Simulation summary

Experimentally, Pb3O4 (P42/mbc) has a = 8.811, c = 6.563 Å (293 K, diffraction) and a density of 9.1 g/cm³ (minium, given as specific gravity). We ran DFT-PBEsol on Pb3O4 in P42/mbc and found that its a-axis length is 8.834 Å, its c is 6.670 Å, its crystal density is 8.748 g/cc, its average nearest-neighbour interatomic distance is 2.191 Å and its mean nearest-neighbour (NN) distance of lead for a coordination number of 3 is 2.234 Å. We ran PBE+D3(BJ) on Ga4TeSe3 in P3m1 and found that its a-axis length is 3.859 Å and its c is 16.05 Å. We ran DFT-PBEsol on a substitutional boron impurity at the nitrogen site (B$_{N}$) (site 1 of 2) in rhombohedral Hf$_4$CN$_3$ in R-3m (8.33% B) and found that its a-axis length is 3.212 Å, its c is 31.41 Å, its average distance from the dopant site to its 6 nearest neighbors is 2.285 Å and its relative change in volume per atom is 1.202 %. When a substitutional bromine impurity at the sulfur site (Br$_{S}$) (next to 4 Hg) in trigonal Hg$_2$ZnS$_2$Se in P3m1 (25% Br) is calculated with DFT-PBE, the a-axis length is 4.168 Å, the c is 10.92 Å, the average distance from the dopant site to its 4 nearest neighbors is 2.973 Å and the relative change in volume per atom is 6.013 %.